Within PET-MAD-S 1.6 (machine-learned potential), Ga₂AlBSb₄ in No. 160 is found to have a volume of 26.2 Å³ per atom.

Al₃BN₂P₂ in No. 6 was studied in rSCAN (remark: doubtful: it includes the strain energy of another functional's geometry), where its energy of formation equals -0.83 eV per atom.

Within PBEsol+D3, LuFCl2 in C2/c (at 16 GPa) is found to have a calculated smallest direct gap of 4.665 eV.

Within SevenNet-0 (machine-learned potential), trigonal barium silicide (remark: doubtful: it relaxed to a cell whose proportions differ from the given one's by over 8%) is found to have a volume of 25.6 Å³ per atom. Experimentally, it has a volume of 25.20 Å³/atom (diffraction).